When rhombohedral LiICl$_2$ [R$\bar{3}$m] is calculated with HSE, the softest optical mode frequency at q = 0 (negative if unstable) is -125.2 cm^-1.
When η-Mn$_3$N$_2$ is calculated with r2SCAN+rVV10, the DOS within ~0.4 eV of E$_F$ is 0.317 states/eV per atom and the maximum atom-resolved spin moment is 3.504 μ_B. When it is measured, the ordered moment is 3.4 μB (for Mn, 11 K, neutron powder diffraction).
We ran GGA-PBEsol on tetragonal SrCaAl [P4/nmm] and found that its formation energy is -0.07 eV atom⁻¹.
We ran WC on KRbIn2As2O [No. 8] and found that its volume per atom is 26.7 Å³ per atom.
When tetragonal CdSn$_3$Se$_4$ [P4/mmm] is calculated with GGA-PBEsol, the DOS within ~0.2 eV of E$_F$ is 0.122 states/eV per atom.
We ran r²SCAN on hexagonal CaZnSn [P6$_3$mc] (at 1 GPa) and found that its a is 4.622 angstrom, its unit cell dimension c is 7.508 angstrom, its density ρ is 5.359 g/cm3, its mean nearest-neighbour distance is 2.844 angstrom, its shortest center-to-vertex distance in the Sn coordination polyhedron is 2.756 angstrom and its maximum first-shell bond length around tin is 3.397 angstrom. Experimentally, CaZnSn (P63mc) at ambient pressure has a = 4.655, c = 7.628 Å (diffraction).
We ran HSE on Cs2LiInCl6 [P-3m1] (+1.5% uniaxial strain along [1-100], other dimensions held) and found that its mean nearest-neighbour distance is 2.770 angstrom, its shortest center-to-vertex distance in the Cl coordination polyhedron is 2.523 angstrom and its maximum first-shell bond length around chlorine is 2.595 angstrom.
We ran HSE on monoclinic CuZnInSe$_3$ [Cm] and found that its calculated direct band gap is 0.962 eV.
When tetragonal Hf$_2$Ti$_2$O [P4/mmm] is calculated with HSE, the C33 is 278.0 GPa, the C44 is 117.2 GPa, the ν$_{VRH}$ is 0.253, the longitudinal acoustic velocity (polycrystalline average) is 5.256 km s⁻¹, the transverse sound velocity v$_t$ of the polycrystalline aggregate is 3.023 km s⁻¹ and the Debye temperature from elastic constants is 395.6 K.
When Sr6Ca2N4Se [R3m] is calculated with GGA-PBEsol (remark: doubtful: the gap is so narrow that the bands may be inverted), the harmonic average of the effective mass of holes over crystal directions is 0.689 m₀.
When rhombohedral CdS [R3m] is calculated with revPBE0, the calculated direct band gap is 2.968 eV. When CdS (P63mc) is measured, the band gap is 2.42 eV (bulk).
When tetragonal CuGa$_3$P$_2$S$_2$ [P$\bar{4}$m2] is calculated with PET-OMat-S (machine-learned potential), the bulk modulus B$_0$ is 74 GPa.
We ran r²SCAN on Hg3SeTe2 [P63mc] and found that its formation energy is -0.20 eV atom⁻¹.
We ran GGA-PBEsol on MgCdSSe [Pmm2] (-0.8% biaxial strain in the (010) plane) and found that its total energy per atom referenced to zero strain is 0.927 meV atom⁻¹ and its mean biaxial stress (tension positive) is -0.640 GPa.
We ran SCAN+rVV10 on rhombohedral ScSnSbTe$_4$ [R3m] (+2% uniaxial strain along [0001]) and found that its total energy per atom referenced to zero strain is 1.637 meV atom⁻¹ and its uniaxial stress σ (positive in tension) is 0.658 GPa.
When tetragonal Ce$_2$NBi [P4/nmm] is calculated with r²SCAN, the DOS within ~0.2 eV of E$_F$ is 1.294 states/eV per atom, the near-E$_F$ spin polarization is 93.73 % and the maximum atom-resolved spin moment is 0.915 μ_B.